formula & symmetry & case & lab value & method & mean atomic volume [Å3/atom] \\
\hline
KNaH2Te2 & Pm & +2.4% uniaxial strain along [010] & - & WC & 26.2 \\
monoclinic Zn$_2$HfSiO$_6$ & P2$_1$/c, no. 14 & - & - & GGA-PBEsol & 9.7 \\
trigonal RuRhCo$_2$ & P3m1, no. 156 & under biaxial strain of -0.75% in the (0001) plane & - & PET-OMat-S (machine-learned potential) & 12.5 \\
orthorhombic Ga$_3$As$_2$Sb & C222, no. 21 & - & - & GGA-PBEsol & 24.6 \\
chalcopyrite copper gallium diselenide & - & ε_[001] = +1%, uniaxial & unstrained CuGaSe2 (I-42d): volume = 21.76 Å³/atom (293 K, diffraction) & PBEsol+D3(BJ) & 21.5 \\
hexagonal ScInN$_2$ & P$\bar{6}$m2, no. 187 & ε_[0001] = +1.2%, uniaxial & - & GGA-PBE & 14.4 \\
trigonal SnSiC$_2$ & P3m1, no. 156 & - & - & SevenNet-l3i5 (machine-learned potential) & 13.2 \\
Fe3CoPdNi & Cm & -1.2% uniaxial strain along [001] & - & EAM (force field) & 12.1 \\
orthorhombic Co$_3$Pd & Imm2, no. 44 & (100)-layered antiferromagnetic order & - & GGA-PBEsol & 11.6 \\
rhombohedral SrAl$_2$ZrO$_6$ & R32, no. 155 & - & - & PET-OMat-S (machine-learned potential) & 10.5 \\
tetragonal Fe$_{13}$Co$_3$ & P4/mmm, no. 123 & under biaxial strain of +3% in the (001) plane & - & EAM (force field) & 11.8 \\
trigonal Mg$_2$PBr & P3m1, no. 156 & - & - & PBE+D3+SOC & 23.2 \\